First-principles data

When beta-O$_{2}$Pt (Pnnm) is calculated with HSE06, the calculated band gap E$_{g}$ is 2.0 eV. Experimentally, O2Pt (P-3m1) has a band gap of 1.3 eV (film, optical).

We ran HSE06 on 3C-SiC (F-43m) and found that its calculated band gap E$_{g}$ is 2.2 eV. In experiments on it, the band gap is 2.2 eV (β (cubic, diamond-type)).

We ran PBE0 on Ca$_{2}$NbO$_{10}$ScSi$_{2}$ (P$\bar{1}$) and found that its calculated band gap E$_{g}$ is 5.8 eV.

We ran HSE06 on Cs$_{2}$NaSb$_{3}$Sn$_{3}$ (P3m1) and found that its calculated band gap E$_{g}$ is 0.6 eV.

When Ca$_{9}$Pd (R$\bar{3}$) is calculated with r2SCAN, the calculated band gap E$_{g}$ is 0.0 eV.

We ran HSE06 on AsGa$_{2}$Sb (Pmn2$_{1}$) and found that its calculated band gap E$_{g}$ is 0.6 eV. In experiments on GaAs0.5Sb0.5 (alloy, F-43m), the band gap is 0.81 eV.

We ran r²SCAN+rVV10 on Cl$_{2}$MoO$_{2}$ (Fmm2) and found that its calculated band gap E$_{g}$ is 2.5 eV.

When Be3Al2Si6O18 (P6/mcc) is calculated with HSE06, the calculated band gap E$_{g}$ is 7.2 eV. Measurements on Be3Al2Si6O18 (P6/mcc) find a band gap of 8.9 eV (single crystal, 300 K, estimate from VUV reflection and luminescence excitation spectra).

When AgGaSe$_{4}$Zn$_{2}$ (I$\bar{4}$2m) is calculated with HSE06, the calculated band gap E$_{g}$ is 1.8 eV.

When AsIn$_{3}$P$_{2}$ (Imm2) is calculated with HSE06, the calculated band gap E$_{g}$ is 1.0 eV.

We ran LDA on CoSc$_{6}$Te$_{2}$ (P$\bar{6}$2m) and found that its calculated band gap E$_{g}$ is 0.0 eV.

When Ir$_{2}$O$_{8}$Sr$_{3}$ (P$\bar{6}$) is calculated with HSE06, the calculated band gap E$_{g}$ is 2.3 eV.